When InGa6P7 (Imm2) (+2.4% biaxial strain in the (001) plane) is calculated with GGA-PBEsol (remark: without LO-TO splitting), the top zone-centre optical mode is 367 1/cm.

We ran r2SCAN meta-GGA on CaCuF6 (R-3) (under biaxial strain of -0.8% in the (0001) plane) (remark: without LO-TO splitting) and found that its top zone-centre optical mode is 573 1/cm.

We ran MACE-MPA-0 (machine-learned potential) on PTO (P21/m) and found that its average volume per atom is 16.6 Å³ per atom. When PbTiO3 (P4mm) is measured, the volume is 12.63 Å³/atom (diffraction).

We ran LAK on Zr4AuAg (P4/mmm) and found that its calculated energy band gap is 0.00 eV.

We ran HSE06 hybrid DFT on vanadium sesquisulfide (R-3c) and found that its average volume per atom is 15.0 Å³ per atom.

When Zr2CuPdAl2 (C2/m) is calculated with EAM (force field), the average volume per atom is 17.4 Å³ per atom.

When RbCsHgTe (F-43m) is calculated with GGA-PBEsol, the elastic stiffness coefficient c44 is 10.83 GPa, the Hill-averaged Poisson ratio is 0.281, the longitudinal sound velocity vl (polycrystalline) is 2.083 km s⁻¹, the polycrystalline transverse sound velocity is 1.151 km s⁻¹ and the ΘD (elastic) is 111.4 K.

When LuScZnIn (I4/mmm) (+3% biaxial strain parallel to (110), zero out-of-plane strain) is calculated with HISS+SOC, the density of electronic states g(E) within roughly 0.2 eV on either side of the Fermi level is 0.514 states/eV per atom, the strain energy is 17.96 meV/atom and the average in-plane stress (tensile positive) is 4.120 GPa.

We ran HSE06 hybrid DFT on In4PSb3 (R3m) and found that its average volume per atom is 32.6 Å³ per atom.

When Mg3La3AlGa2Si3 (C2) is calculated with GGA-PBEsol (remark: without LO-TO splitting), the top zone-centre optical mode is 352 1/cm.

When ZrTiNi6 (Cmmm) is calculated with GGA-PBEsol, the ΔHf is -0.42 eV atom⁻¹.

When Ti3CoRh2 (P4/mmm) is calculated with HSE06 hybrid DFT (remark: doubtful), the net magnetization is 0.12 μB/atom.

We ran DD-r2SCANH on Ca5B3O9F (Cm) (uniaxial strain ε = -0.75% along [010]) and found that its calculated minimum direct energy gap is 8.064 eV.

When Al3BPAsSb2 (Amm2) is calculated with r2SCAN+D3(BJ), the ΔHf is -0.07 eV atom⁻¹.

We ran r2SCAN meta-GGA on LuScAs2O8 (I-4m2) (remark: doubtful) and found that its mh* (harmonic average over directions) is 3.290 m₀.

We ran WC on V4CN3 (Cmm2) and found that its calculated energy band gap is 0.00 eV.